First-principles data

Q: What does HSE06 give for the point defect Sr_K in KBa2O6I (R-3) (site fraction 1/4)?
A: The calculated largest gap near EF is 4.260 eV and the calculated HOMO-LUMO gap is 0.000 eV.

Task: estimate the HSE06 result for the point defect Pb_Sn in ZnGa2SnN4 (Pmm2) (site fraction 1/4) (remark: doubtful).
Answer: calculated largest gap near EF 0.857 eV

Q: What does evGW@r²SCAN give for Na3POS3 (Cmc21)?
A: The calculated largest gap near EF is 5.856 eV and the calculated HOMO-LUMO gap is 5.856 eV.

Q: What does HISS give for S substituting for O (next to 2 Al and 2 Ga) in CuGa3Al2O8 (Imm2) (1 in 16)?
A: The calculated largest gap near EF is 2.211 eV and the calculated HOMO-LUMO gap is 2.211 eV.

Q: What does HSE06 give for the neutral point defect Va_O (site 1 of 4) in CrVP2O8F2 (P-1) (calculated in a cell of 28 atoms) (remark: doubtful)?
A: The calculated largest gap near EF is 2.465 eV.

Q: What does DD-RSH-CAM give for Ba3Ti2PbO9 (P-3m1)?
A: The calculated largest gap near EF is 4.407 eV and the calculated HOMO-LUMO gap is 4.407 eV.

When BaTiO3 (P4mm) is measured, the band gap is 3.3 eV (n-type).
Task: estimate the B1WC result for the point defect Se_O (site 3 of 5) in BaTiO3 (C2221) (site fraction 1/18).
Answer: calculated largest gap near EF 2.013 eV and calculated HOMO-LUMO gap 2.013 eV

Q: What does HSE12 give for a 2D form of SiTe2?
A: The calculated largest gap near EF is 2.589 eV and the calculated HOMO-LUMO gap is 2.589 eV.

In the lab, undoped CaAl2S4 (Fddd) shows a band gap of 4.63 eV (single crystal, 300 K, optical energy gap).
Task: estimate the PBEsol result for the point defect Ba_Ca in CaAl2S4 (I422) (site fraction 1/4).
Answer: calculated largest gap near EF 3.372 eV and calculated HOMO-LUMO gap 3.372 eV

Q: What does HSE06 give for the point defect Cu_Zn in Mg2ZnS3 (Cc) (site fraction 1/6)?
A: The calculated largest gap near EF is 2.378 eV, the calculated HOMO-LUMO gap is 1.471 eV, the net spin magnetization integrated over the cell is 1 μB and the max. atomic spin moment ms is 0.591 μB.

As measured, undoped SiC (P63mc) has a band gap of 3.33 eV (optical).
Task: estimate the PBEsol result for W substituting for Si in 2H-SiC (P63mc) (1 in 36).
Answer: calculated largest gap near EF 1.262 eV and calculated HOMO-LUMO gap 0.049 eV

Q: What does HSE06 give for the neutral point defect Va_O (site 4 of 6) in Bi4V2O11 (P-1) (calculated in a cell of 34 atoms)?
A: The calculated largest gap near EF is 2.883 eV and the calculated HOMO-LUMO gap is 2.883 eV.

Q: What does DD-r²SCANH+SOC give for Ca3TaN3 (Cmcm)?
A: The calculated largest gap near EF is 1.419 eV and the calculated HOMO-LUMO gap is 1.419 eV.

Q: What does HSE06 give for a neutral As interstitial in In7P2As2Sb3 (I-4m2) (28-atom cell)?
A: The calculated largest gap near EF is 0.250 eV and the calculated HOMO-LUMO gap is 0.000 eV.

In experiments on undoped NaNbO3 (Pbcm), the band gap is 3.4 eV (approximate typical value).
Q: What does HSE12 give for the neutral point defect F_i in rhombohedral NaNbO3 (R3c) (calculated in a cell of 40 atoms)?
A: The calculated largest gap near EF is 3.925 eV, the calculated HOMO-LUMO gap is 3.925 eV, the net spin magnetization integrated over the cell is 1 μB and the max. atomic spin moment ms is 0.561 μB.

Task: estimate the HSE06 result for Al substituting for Si (site 1 of 4) in Ge2Si (Pmm2) (1 in 16).
Answer: calculated largest gap near EF 0.783 eV and calculated HOMO-LUMO gap 0.000 eV

Q: What does DD-RSH-CAM give for Ba2CdSb2 (Ibam)?
A: The calculated largest gap near EF is 0.822 eV and the calculated HOMO-LUMO gap is 0.822 eV.

Q: What does HSE06 give for In substituting for Mn in MnCr2SnO6 (R3) (1 in 4) (remark: doubtful: the moment doesn't fit the electron count, so bands are partly filled on this k-mesh)?
A: The calculated largest gap near EF is 2.972 eV, the calculated HOMO-LUMO gap is 0.000 eV, the net spin magnetization integrated over the cell is 9.75 μB and the max. atomic spin moment ms is 4.553 μB.

Q: What does PBEsol give for ordered Sn0.2Ge0.8S0.4Te0.6 (Cm)?
A: The calculated largest gap near EF is 0.306 eV and the calculated HOMO-LUMO gap is 0.306 eV.

Task: estimate the DD-r²SCANH result for the point defect Si_As in LiFeAs2O7 (C2) (site fraction 1/6) (remark: doubtful).
Answer: calculated largest gap near EF 1.942 eV

Task: estimate the HISS result for the point defect P_S (3-fold site) in a sheet of Pd3V2S8 (3.12% P doping) (remark: doubtful: the cells may differ in a second way, such as a distortion that only some of them made, so their differences needn't come from the stated change).
Answer: calculated largest gap near EF 1.867 eV, calculated HOMO-LUMO gap 1.867 eV and net spin magnetization integrated over the cell 1 μB

Q: What does r²SCAN+rVV10 give for the neutral point defect v_Cd in PbCdSTe (Pmm2) (calculated in a cell of 32 atoms) (remark: doubtful: a reported test of magnetic order or of stability may not show what is said of it)?
A: The calculated largest gap near EF is 0.571 eV and the calculated HOMO-LUMO gap is 0.571 eV.

Q: What does GW (G0W0@r²SCAN) give for the neutral point defect v_S (site 1 of 2) in In3TeSeS (P3m1) (calculated in a cell of 36 atoms)?
A: The calculated largest gap near EF is 0.785 eV and the calculated HOMO-LUMO gap is 0.785 eV.

Experimentally, undoped GeO2 (hexagonal, quartz type, P3121) has a band gap of 6.6 eV.
Task: estimate the GW (G0W0@r²SCAN) result for the point defect Pd_Ge in quartz-type GeO2 (site fraction 1/9).
Answer: calculated largest gap near EF 2.803 eV and calculated HOMO-LUMO gap 2.803 eV